Computed values

compound, symmetry, system, measured, functional, remark, result
Mn2B (101), "I4/mcm, no. 140", thickness t = 6.4 Å, -, PET-MAD-S 1.6 (machine-learned potential), -, surface formation energy 3.85 J/m^2
Na2BrCl, P4/mmm, "(110) surface, 8.7 Å film", -, DFT-PBEsol, -, electron affinity χ 1.92 eV
MgZrO3 (11-20), "R3c, no. 161", thickness t = 5.3 Å, -, HSE06@PBE, -, calculated minimum vertical band gap 5.798 eV
MgPb2S2Se, "C2/m, no. 12", "neutral lead monovacancy, 30-site supercell, all Δμ = 0 relative to the elemental phases", -, PET-MAD-S 1.6 (machine-learned potential), -, energy of formation 1.94 eV
WMoSTe3, "P3m1, no. 156", "neutral tungsten self-interstitial, 24-site supercell, all Δμ = 0 relative to the elemental phases", -, DFT (LDA), doubtful: it includes the strain energy of another functional's geometry, energy of formation 3.75 eV
BiSbTe3, "R3m, no. 160", "two-dimensional structure, 1 ML", -, DFT (LDA), -, calculated E_gap 0.78 eV
PdSi, -, "(001) film, about 12 Å thick, with Al for the outermost Si", -, DFT-PBEsol, -, mean NN distance 2.419 Å; thickness t measured between outermost atomic centres 10.98 Å; nearest-neighbor distance between a substituted site and the rest of the film 2.449 Å
Ir2Ni, -, "(0001) thin film, parent-cubic {111} orientation, thickness of about 13 Å, with replacement of the outermost iridium by palladium", -, DFT-PBE, -, N(E) within ~0.2 eV of E_F 1.479 states/eV per atom; spin polarization near the Fermi level -28.88 %; largest single-site spin moment (m_max) 0.452 μ_B
InGaPAs, "R3m, no. 160", "neutral arsenic monovacancy, 28-atom supercell, +1.5% in-plane biaxial strain, (0001)-oriented in the ordered crystal's frame, pure-element reservoirs", -, DFT (LDA), -, energy of formation 1.97 eV
SnBiSbTe4, C2/m, -, -, rev-vdW-DF2, -, unit-cell edge length a 27.88 Å; lattice constant b 4.405 Å; lattice parameter c 7.641 Å; mass density 6.823 g/cm³; mean NN distance 3.085 Å; β (conventional cell) 95.35 degrees
SiSn, "Pmm2, no. 25", -, -, DFT-PBEsol, -, volume per atom 26.8 A^3/atom
Cr3Si-type Mo3Si, -, -, a = 4.89 Å, DFT-PBEsol, -, unit-cell edge length a 4.858 Å
24R-SiC, -, "aluminum-for-silicon substitution (site 6 of 8), 12.5% Al substitution", "undoped SiC (24R, R3m): band gap 2.73 eV (8 K, exciton energy gap)", GFN1-xTB (tight binding), -, calculated maximum gap around the Fermi energy 1.428 eV; calculated energy gap between occupied and unoccupied states 0.000 eV
MoSeTe, "Pmn2_1, no. 31", "two-dimensional structure, N = 2 layers", -, DFT (LDA), -, N(E) within ~0.2 eV of E_F 0.313 states/eV per atom
TiCo2Al (110), "P4/mmm, no. 123", thickness t = 8.3 Å, -, DFT-PBEsol, -, N(E) within ~0.2 eV of E_F 0.454 states/eV per atom
NiCu2 (111), "Fm-3m, no. 225", thickness t = 12.7 Å, -, MEAM (force field), -, surface formation energy 0.94 J/m^2
rock-salt PbSe, Fm-3m, -, "volume 28.67 Å³/atom (298 K, diffraction)", DFT-PBEsol, -, volume per atom 28.5 A^3/atom
In3Ga3Al2As8, Pm, -, -, r2SCAN+D3(BJ), doubtful: it includes the strain energy of another functional's geometry, E_f -0.43 eV per atom
Li4Mg4AsP3, P-43m, -, -, DFT-PBEsol, -, optical anisotropy Δn (n_e − n_o) 0.000
GeSi3O8, "Cmmm, no. 65", "neutral silicon monovacancy (site 1 of 2), 24-atom simulation cell", -, DFT-PBEsol, "doubtful: the moment doesn't fit the electron count, so bands are partly filled on this k-mesh", cell spin magnetic moment 3.656 μ_B; largest single-site spin moment (m_max) 0.324 μ_B
tetragonal ZrO2 (100), -, thickness t = 3.6 Å, ZrO2 (phase not stated): electron affinity 2.5 eV, DFT-PBE, -, electron affinity χ 2.49 eV
CuGaPCl, "I2_12_12_1, no. 24", "zinc-for-copper substitution, 25% Zn substitution", -, DFT-PBE, -, calculated maximum gap around the Fermi energy 0.242 eV; calculated energy gap between occupied and unoccupied states 0.000 eV
NaZnAs, "P4/nmm, no. 129", -, -, DFT-r2SCAN, -, calculated E_gap 0.94 eV
Si3Ge2Sn (100), "Imm2, no. 44", 8.1 Å film with H-terminated surfaces, -, DFT-HSE06, -, ionisation energy 4.89 eV